Calculations on zinc-blende AlP (F-43m) (+0.8% biaxial strain in the (001) plane) with r2SCAN yield a lowest Γ-point phonon frequency excluding acoustic modes (imaginary reported as negative) of 434.7 cm⁻¹. With PET-OMat-S (machine-learned potential), we obtain for AsGa2InSb2 (P3m1) an E_f of -0.13 eV per atom. Calculations on manganese tin chloride (MnSnCl6) (R3) (under biaxial strain of +3% in the (0001) plane) with HSE06 yield a net spin moment of 0.62 μ_B/atom. Calculations on InSbSe3 (R3m) with PBEsol yield an atomic volume of 24.3 Å^3/atom. With PBEsol, we obtain for Co2PtPd (Cmmm) (spins ferromagnetic) a calculated band gap Eg of 0.00 eV. With r2SCAN, we obtain for GeSiSn (Pmm2) (uniaxial strain ε = -1.5% along [001]) an atomic volume of 25.4 Å^3/atom. Calculations on tungsten molybdenum sulfide (WMo2S6) (P3m1) (uniaxial strain ε = +2% along [11-20]) with PET-OMAD-S+D3(BJ) (machine-learned potential) yield an energy relative to the unstrained structure of 4.393 meV/atom and a σ_uniaxial (tensile > 0) of 4.363 GPa. With PBE0@PBE, we obtain for barium calcium tungsten oxide (Ba2CaWO6) (I4/m) a calculated band gap Eg of 5.47 eV. Experiment gives it an optical gap of 3.6 eV (at room temperature, from the onset of optical absorption). Calculations on 2H-GeSi (ε = -4.5% along [11-20], all other strain components zero) with PW91 yield an energy relative to the unstrained structure of 23.96 meV/atom and a σ_uniaxial (tensile > 0) of -8.030 GPa. With PBEsol, we obtain for Zr5CuSb3 (P63/mcm) a near-Fermi-level density of states (DOS, window half-width ≈ 0.4 eV) of 0.623 states/eV per atom. Calculations on hafnium nickel silicide (HfNiSi4) (R-3m) with PET-OMat-S (machine-learned potential) yield a G_VRH of 63.99 GPa, an aggregate Young's modulus Y (VRH) of 165.3 GPa, an elastic constant C11 of 201.9 GPa, an elastic constant C12 of 106.7 GPa, an elastic constant C13 of 71.17 GPa and an elastic constant C33 of 293.7 GPa. Calculations on NiCu2Zn (P4/mmm) (at 6 GPa) with optB88-vdW yield an atomic volume of 11.4 Å^3/atom. In experiments on NiCu2Zn (P4/mmm) at ambient pressure, the volume is 12.01 Å³/atom (diffraction). With GLLB-SC, we obtain for copper aluminum gallium oxide (Cu2AlGaO4) (P-3m1) a calculated minimum vertical band gap of 3.270 eV. With PBE+D4, we obtain for AuBr (P42/ncm) an atomic volume of 27.3 Å^3/atom. Measurements on it find a volume of 28.02 Å³/atom (diffraction). Calculations on NiAs-type BaO (under biaxial strain of +1% in the (0001) plane) with PBE+D3(BJ) yield an atomic volume of 21.0 Å^3/atom. Calculations on copper zinc oxide (CuZn2O3) (P3m1) (17% unlike-species pairs, P3m1 ordering) with PBE yield an E_f of -1.09 eV per atom. Calculations on tungsten zirconium sulfide (WZrS4) (P222_1) with HSEsol (remark: doubtful: it includes the strain energy of another functional's geometry) yield a configurational energy (I-4 ordering taken as zero) of -32.71 meV/atom. Calculations on cadmium zinc sulfide (CdZnS2) (P3m1) (under biaxial strain of -4.5% in the (0001) plane) with r2SCAN yield a lowest Γ-point phonon frequency excluding acoustic modes (imaginary reported as negative) of 25.32 cm⁻¹, an ε∞ (isotropic average) of 5.641 and a n_avg (long-wavelength limit, mean over directions) of 2.375. Calculations on Ge5N8Si (Pm) (+1.2% shear, axes [010] and [001]) with WC yield a calculated minimum vertical band gap of 2.240 eV. With r2SCAN, we obtain for calcium indium oxide (Ca2In2O5) (I4/mmm) (remark: without LO-TO splitting) a highest Γ-point phonon frequency of 946 cm⁻¹. Calculations on Ba2OTe (R-3m) with r2SCAN yield an electron band mass of 0.45 mₑ. Calculations on Ag2Ta4O11 (R-3c) (on the lattice of Na2Ta4O11) with PBEsol yield a calculated minimum vertical band gap of 2.272 eV. In experiments on unstrained Ag2Ta4O11 (R-3c), the band gap is 3.9 eV (powder). Calculations on NaCl-type CsF (pressurized to 1 GPa) with r2SCAN yield a hole effective mass mh* harmonically averaged over directions of 1.832 mₑ. Calculations on Ge5Si3Sn2 (I-4m2) with SevenNet-l3i5 (machine-learned potential) yield a G_VRH of 26.44 GPa, an aggregate Young's modulus Y (VRH) of 70.02 GPa, an elastic constant C11 of 107.9 GPa, an elastic constant C12 of 45.33 GPa, an elastic constant C13 of 50.45 GPa and an elastic constant C33 of 90.64 GPa. Calculations on iron cobalt telluride (FeCo2Te4) (C2/m) (pressurized to 10 GPa) with PBEsol yield a net spin moment of 0.11 μ_B/atom. Calculations on indium gallium phosphide (InGaP2) (P3m1) (under biaxial strain of +4.5% in the (0001) plane) with GFN1-xTB (tight binding) (remark: without LO-TO splitting) yield a highest Γ-point phonon frequency of 350 cm⁻¹. When unstrained InGaP2 (alloy, F-43m) is measured, the highest zone-centre phonon is 372 cm⁻¹ (infrared transmission). Calculations on Li5O5Sb (C2/m) with r2SCAN yield an electron band mass of 0.57 mₑ. With PBE, we obtain for SiSn (Imm2) a mass per unit volume of 4.388 g cm⁻³, an average nearest-neighbour interatomic distance of 2.568 angstrom, a cell length a of 4.246 angstrom, a b-axis lattice constant of 4.297 angstrom, a c-axis lattice parameter of 18.27 angstrom and an average distance from the Sn site to its 4 nearest neighbors of 2.683 angstrom. Calculations on NaCl-type AsSn with PET-MAD-S 1.6 (machine-learned potential) (remark: without LO-TO splitting) yield a highest Γ-point phonon frequency of 49 cm⁻¹. With PBE+U, we obtain for CaMn5O8 (C2) a largest on-site spin moment of 4.570 μB. With PET-OMAD-S (machine-learned potential), we obtain for YSc2AlN4 (I-4m2) an atomic volume of 11.4 Å^3/atom. Calculations on LiAgO (F-43m) with MACE-MPA-0 (machine-learned potential) yield an atomic volume of 13.5 Å^3/atom.